Calculated properties

formula & symmetry & case & observed & method & remark & electron work function [eV] \\
\hline
hexagonal Pd$_3$Zn (0001) surface & P6$_3$/mmc, hexagonal & film thickness 4.5 Å & - & PBE & - & 4.9 \\
rhombohedral CuInO$_2$ (11$\bar{2}$0) surface & R3m, rhombohedral & film thickness 5.1 Å & - & PBEsol & - & 4.7 \\
monoclinic NiFe (001) surface & C2/m, monoclinic & film thickness 4.3 Å & - & r²SCAN & - & 4.1 \\
TiMoN2 & P-3m1 & (10-10) surface, 4.9 Å film & - & LDA & - & 4.3 \\
In & I4/mmm & (101) surface, 10.8 Å film & In (tetragonal, In type, I4/mmm): work function = 4.08 eV & PBE & - & 3.5 \\
tetragonal RuIr (110) surface & P4/mmm, tetragonal & film thickness 9.5 Å & - & r²SCAN & - & 5.3 \\
tetragonal RuPb$_2$ (100) surface & P4$_2$/mnm, tetragonal & film thickness 6.7 Å & - & r2SCAN+SOC & - & 4.0 \\
Th2Ga & I4/mcm & (101) surface, 9.1 Å film & - & r2SCAN+D4 & - & 3.1 \\
rhombohedral VCoNiSi$_3$ (11$\bar{2}$0) surface & R3m, rhombohedral & film thickness 5.7 Å & - & PBEsol & - & 4.6 \\
B2 NiAl (110) surface & - & film thickness 16.2 Å & work function = 4.81 eV (CsCl structure (B2), (110) face, photoemission low-energy cutoff) & PBE & - & 4.6 \\
orthorhombic PtNiGe$_2$ (010) surface & Pmn2$_1$, orthorhombic & film thickness 16.7 Å & - & PBE & - & 4.6 \\
c-BAs (110) surface & - & film thickness 5.1 Å & - & PBE & - & 5.5 \\
cubic MoCoSi (110) surface & F$\bar{4}$3m, cubic & film thickness 5.8 Å & - & PBEsol & - & 4.8 \\
PbSnO2 & P4mm & sheet, 5 layers & - & rev-vdW-DF2 & doubtful & 5.5 \\
Ge$_4$H & - & 2D form, outermost H replaced by F & - & PBE & - & 7.1 \\
orthorhombic ordered Zr$_{0.5}$Ti$_{0.5}$Si (100) surface & Pmn2$_1$, orthorhombic & film thickness 7.4 Å & - & PBE & - & 3.7 \\